Calculated properties

CaPd6CdC (space group F-43m); r2SCAN; theoretical band gap Eg: 0.00 eV
half-Heusler ScNiSb; HSE06; theoretical band gap Eg: 0.39 eV; vs experimental value: band gap = 0.38 eV (Arrhenius fit of resistivity)
Mg2In3AlO8 (space group C2/m); HSE06; theoretical band gap Eg: 3.36 eV
HgZn2Se3 (space group Cc); HSE06; theoretical band gap Eg: 1.39 eV
Mo2O5 (molybdenum pentoxide) (space group C2/c); r2SCAN+U; theoretical band gap Eg: 0.82 eV
VO2 (vanadium dioxide) (space group P-3m1); r2SCAN; theoretical band gap Eg: 0.00 eV; vs experimental value: VO2 (P21/c): band gap = 0.7 eV (300 K)
L-SbOF (space group Pnma); HSE06; theoretical band gap Eg: 4.26 eV
ZnZr6Cl12 (space group R-3); r2SCAN; theoretical band gap Eg: 0.75 eV